First-principles data

- 1T-HfS2 (space group P-3m1), sheet, 1 layer: PBE+rVV10L valence band maximum below the vacuum level 6.39 eV
- CSnZr2 MAX phase: GGA-PBEsol lattice parameter a 3.344 Å, lattice parameter c 14.54 Å, volumetric mass density 7.386 g/cm3, avg. NN distance rNN 2.490 Å, minimum nearest-neighbour distance 2.296 Å; vs measured: a = 3.358, c = 14.57 Å (211 MAX phase), density = 7.16 g/cm³
- Ga4AsSb3 (space group Cm): r²SCAN lattice parameter a 14.10 Å, lattice parameter b 4.263 Å, lattice parameter c 7.371 Å, volumetric mass density 5.475 g/cm3, avg. NN distance rNN 2.557 Å, angle between the a and c axes of the conventional cell 100.1 °
- Al2As4BGa (space group Pm, No. 6), Ge on the B site (Ge_B), 1 out of 4: GGA-PBE theoretical widest DOS gap near the Fermi level EF 0.342 eV, theoretical E_LUMO − E_HOMO 0.000 eV
- MoSeTe (space group P-6m2, No. 187), neutral Se-site vacancy (V_Se), 24-atom simulation cell: rev-vdW-DF2 average outward breathing displacement of the defect's nearest neighbours -0.023 Å, maximum host-atom displacement 0.041 Å
- anti-CdI2-type dititanium oxide (11-20) surface, film thickness 7.4 Å: GGA-PBE DOS near EF (about ±0.2 eV) 0.873 states/eV per atom
- GeSiW (110) surface (space group I4mm, No. 107), film thickness 11.6 Å: SCAN work function φ 4.42 eV
- AlInS4Sr (space group Ama2, No. 40): PET-OMat-S+D3(BJ) (machine-learned potential) mean atomic volume 24.1 Å³ per atom
- InTi3 (space group Imm2, No. 44): GGA-PBEsol DOS near EF (about ±0.4 eV) 1.328 states/eV per atom, unscreened plasma energy averaged over polarisation directions 1.961 eV, (ρλ)_avg over directions 29.16 10⁻¹⁶ Ω m², alloy formation energy referenced to the P63/mmc phases of titanium and indium -81.04 meV per atom
- γ-indium monoselenide, S on the Se site (S_Se) (site 1 of 2), 1 out of 14: PBE+D3(BJ) lattice parameter a 4.026 Å, lattice parameter c 24.87 Å, average nearest-neighbor distance at the 3-coordinate dopant site 2.550 Å, relative change in mean atomic volume -0.731 %
- AuBi2PdSn6 (space group P2, No. 3): r²SCAN (remark: doubtful) DOS near EF (about ±0.2 eV) 0.353 states/eV per atom
- ordered MgGe0.5Si0.5N2 (space group P2_1, No. 4): DFT-LDA theoretical band-gap energy 3.68 eV
- tin disulfide (110) surface (space group I-42d, No. 122), film thickness 13.6 Å: HSE06@PBE theoretical direct band gap 2.616 eV; vs measured: bulk SnS2 (P-3m1): smallest direct gap = 2.88 eV (optical measurement)
- Mo3Sn (0001) surface (space group P6_3/mmc, No. 194), film thickness 7.0 Å: GGA-PBE (remark: doubtful: it includes the strain energy of another functional's geometry) specific surface energy 1.35 J m⁻²
- molybdenum diphosphide (space group Cmc2_1, No. 36): GGA-PBE DOS near EF (about ±0.2 eV) 0.162 states/eV per atom
- Pb4Sb (space group P-1), In substituting for Pb (next to 10 Pb and 2 Sb), 1 in 28: GGA-PBE lattice parameter a 3.640 Å, lattice parameter b 6.298 Å, lattice parameter c 7.389 Å, relative change in mean atomic volume 0.050 %